Calculated properties

Formula; Space group; System; Method; Remark; Result; expt.
V3S4; P63/m; +0.8% uniaxial strain along [11-20]; DFT (PBE); -; mean atomic volume 16.7 Å3/atom; unstrained V3S4 (P63/m): volume = 16.99 Å³/atom (295 K, diffraction)
VO₂(R); -; -; WC; -; total magnetic moment per atom 0.33 Bohr magnetons per atom; -
Sr4Bi2PN; Amm2; -; r²SCAN+D3(BJ); -; mean atomic volume 30.2 Å3/atom; -
CuPt₂Fe; P4/mmm; -; MACE-MPA-0 (machine-learned potential); not the ground state; formation energy per atom -0.18 eV atom⁻¹; -
NiCoGeSi; Pmc2₁; -2.25% biaxial strain in the (100) plane, other dimensions held; DFT (PBE); -; "mean NN distance 2.279 Å; shortest Si nearest-neighbour distance 2.265 Å; longest center-to-vertex distance in the Si coordination polyhedron 2.690 Å"; -
YSc₄N₅; I4/mmm; -; DFT (PBEsol); -; formation energy per atom -2.00 eV atom⁻¹; -
AgCu2AuSn2; I4mm; -1% biaxial strain in the (100) plane; PET-MAD-S 1.6 (machine-learned potential); -; mean atomic volume 18.2 Å3/atom; -
TiSeS; P-3m1; +1.6% uniaxial strain along [11-20]; PBE+D3(BJ); -; mean atomic volume 19.3 Å3/atom; -